PBEsol gives Ca1 Cl6 K2 Pb1 (Fm-3m) an E_form of -1.82 eV atom⁻¹.
BLYP gives Ba1 Ni1 O6 Sb1 Sr1 (F-43m) (remark: doubtful: the average over energy may be far from the value at the Fermi level itself, and can even change the other way) a density of states N(E) averaged over approximately EF ± 0.2 eV of 0.179 states/eV per atom.
PET-OMat-S+D3(BJ) (machine-learned potential) gives C10H4Cl2N4Se4 (P21/c) (remark: doubtful: it relaxed to a cell whose proportions differ from the given one's by over 8%) a lowest zone-center optical phonon frequency (negative if imaginary) of 16.78 cm^-1.
LDA gives Si1 Sm2 Zn1 (P4/mmm) (remark: doubtful) a density of states N(E) averaged over approximately EF ± 0.2 eV of 5.457 states/eV per atom.
PBEsol predicts that As1 Ni1 O2 (P1) (ferromagnetic (110) planes stacked antiferromagnetically) has a magnetic moment of 0.00 Bohr magnetons per atom.
r2SCAN gives Co1 Ge2 Ni2 W1 (P4mm) (keeping the WPdNi2Ge2 lattice) a magnetic moment of 0.47 Bohr magnetons per atom.
LAK predicts that Al4 As3 Ga2 N3 (Cm) has a density of states N(E) averaged over approximately EF ± 0.4 eV of 0.055 states/eV per atom.
MACE-MPA-0+D3(BJ) (machine-learned potential) predicts that CO2 (Pbcn) (at 1 GPa) has a V/N of 15.2 A^3/atom. Experiment gives CO2 (Pa-3) at ambient pressure a volume of 14.82 Å³/atom (150 K, diffraction).
r2SCAN predicts that Fe5 Ge1 Ni6 (C2/m) has an E_form of -0.11 eV atom⁻¹.
PET-OMat-S (machine-learned potential) gives Au1 Cr1 Mn2 N1 (P4/mmm) a C44 of 66.89 GPa, an isotropic Poisson ratio (VRH) of 0.281, a vL (polycrystal) of 4.805 km s⁻¹, a speed of sound (shear waves, polycrystal) of 2.653 km s⁻¹ and an elastic Debye temperature θD of 379.3 K.
HSE06 gives Al1 Zn7 (Fm-3m) a V/N of 15.5 A^3/atom.
PET-OMat-S (machine-learned potential) predicts that K1 Mn2 S2 (I4/mmm) has a V/N of 17.8 A^3/atom.
r2SCAN gives Mn1 Sn1 Te4 Tl2 (I-42m) ((001) in-plane biaxial strain of -2%) a largest on-site spin moment of 4.370 Bohr magnetons, an E(ε) − E(0) of 3.980 meV atom⁻¹ and an average of the two in-plane principal stresses (tension taken as positive) of -0.943 GPa.
MACE-MPA-0 (machine-learned potential) predicts that Cu1 Zn7 (Fmmm) has a V/N of 14.3 A^3/atom.
r2SCAN predicts that Nb2W3Pt (Cmmm) has a density ρ of 15.72 g cm⁻³, a nearest-neighbor distance averaged over all atoms of 2.750 Å, a lattice constant a of 4.411 Å, a unit cell dimension b of 13.22 Å, a c-axis lattice parameter of 3.378 Å and an average first-shell bond length around the W site of 2.919 Å.
TM gives Sb2Te3 (R-3c) (-1% uniaxial strain along [1-100]) an E(ε) − E(0) of -5.902 meV atom⁻¹ and a uniaxial tensile stress (negative in compression) of 0.562 GPa.
r2SCAN predicts that Ag2 Al1 Ga1 Se4 (I-4) (+1.6% biaxial strain in (001), no Poisson relaxation) has an electron effective mass of 0.13 mₑ.
MACE-MPA-0 (machine-learned potential) gives Ga2TaSbO8 (Cmmm) an E_form of -2.15 eV atom⁻¹.
r²SCAN+D3(BJ) predicts that HfSnPtS6 (P3m1) has a calculated direct gap Eg,dir of 1.709 eV.
HSE06 predicts that Zn5CdSnO8 (Immm) has a V/N of 11.3 A^3/atom.
evGW@r²SCAN gives Br6 Rb1 V1 (F-43m) (keeping the CsVBr6 lattice) a calculated direct gap Eg,dir of 3.658 eV and a 50th-percentile optical transition energy of 6.724 eV.
HISS gives Au2 Hf1 Ti1 (C2/m) a calculated VBM–CBM gap of 0.00 eV.
SOGGA11 predicts that Pd1 Ru1 Sr2 Zn1 (Imm2) has a density of states N(E) averaged over approximately EF ± 0.2 eV of 0.790 states/eV per atom.
HSE06@PBE gives S2 Se2 Sn1 Zr1 (P3m1) ((0001) in-plane biaxial strain of -1.2%) a calculated direct gap Eg,dir of 2.067 eV.